Simulation summary

At the GW (G0W0 from PBE) level, In$_2$PAs (P3m1) shows a calculated energy gap of 0.58 eV.

At the HSE06@PBE level, In2GaAl3N6 (Cm) shows a calculated energy gap of 2.78 eV.

According to DFT-PBEsol, rutile SnO$_2$ (P4$_2$/mnm) (-0.8% uniaxial strain along [001]) (remark: doubtful) has a calculated energy gap of 1.06 eV. Experiment gives unstrained SnO2 (P42/mnm) a band gap of 3.5 eV (approximate).

At the DFT (LDA) level, RuPtIr₄Si₆ (ruthenium platinum iridium silicide) (I4̄2m) shows a calculated energy gap of 0.00 eV.

According to DFT-PBEsol, an isolated sheet of Fe$_2$PbGeI$_2$ has a calculated energy gap of 0.00 eV.

According to DFT-r2SCAN, Ba$_2$SrTi$_3$O$_9$ (Cmmm) (-1.2% uniaxial strain along [010]) has a calculated energy gap of 2.12 eV.

According to PW91, hexagonal close-packed Ru has a calculated energy gap of 0.00 eV. In experiments on it, the band gap is 0 eV (a metal, no gap).

According to WC, zinc-blende GeC (F-43m) has a calculated energy gap of 1.59 eV.

At the DFT (LDA) level, Sr$_2$SnGeF$_8$ (P4mm) shows a calculated energy gap of 3.65 eV.

According to DFT-HSE06, NaY$_2$FeO$_6$ (R$\bar{3}$) has a calculated energy gap of 2.78 eV.

At the DFT (LDA) level, InGa6AlN8 (P-42m) shows a calculated energy gap of 1.49 eV.

At the DFT-PBEsol level, Ga$_3$P$_2$As (P3m1) shows a calculated energy gap of 1.19 eV.

At the HSE06@PBE level, MoSeTe (P3m1) (+4.5% shear strain between [11-20] and [0001]) shows a calculated energy gap of 0.61 eV.

According to HSE06@PBE, an isolated sheet of SbAsN$_2$ (+0.75% biaxial strain in its plane) has a calculated energy gap of 2.70 eV.

At the DFT-PBEsol level, AgCuS (Cmcm) (at 15 GPa) shows a calculated energy gap of 0.00 eV. When AgCuS (room-temperature orthorhombic (beta), Cmc21) at ambient pressure is measured, the band gap is 0.9 eV (optical diffuse reflectance).

At the DFT-HSE06 level, Rb$_2$Ni$_3$S$_4$ (Fmmm) shows a calculated energy gap of 2.28 eV.

According to DFT-r2SCAN, MnS (P6$_3$mc) (at 2 GPa) (remark: doubtful) has a calculated energy gap of 0.00 eV.

According to DFT-PBE, Zr$_3$SiO$_8$ (Amm2) has a calculated energy gap of 3.58 eV.

According to HSE06@PBE, t-ZrO$_2$ (+2% uniaxial strain along [001], other dimensions held) has a calculated energy gap of 6.16 eV. When unstrained ZrO2 (tetragonal, P42/nmc) is measured, the band gap is 5.8 eV.

At the GW (G0W0 from PBE) level, WMoSe$_4$ (P$\bar{6}$m2) (-1.5% uniaxial strain along [0001]) shows a calculated energy gap of 1.08 eV. As measured, Mo0.5W0.5Se2 (monolayer, P63/mmc) has an optical gap of 1.57 eV (monolayer, 300 K, photoluminescence).

At the HSE06@PBE level, In4SeS3 (P-6m2) shows a calculated energy gap of 1.41 eV.

According to rSCAN, LuInGa$_2$O$_6$ (P$\bar{3}$m1) (on the lattice of ScInGa2O6) has a calculated energy gap of 2.59 eV.

According to PBE0@PBE, Ag$_2$Se (Pn$\bar{3}$m) (at 1 GPa) has a calculated energy gap of 3.39 eV. As measured, Ag2Se (P212121) at ambient pressure has a band gap of 0.2 eV (polycrystal).

According to HSE06@PBE, SrPbZr$_2$O$_6$ (Pmm2) has a calculated energy gap of 4.76 eV.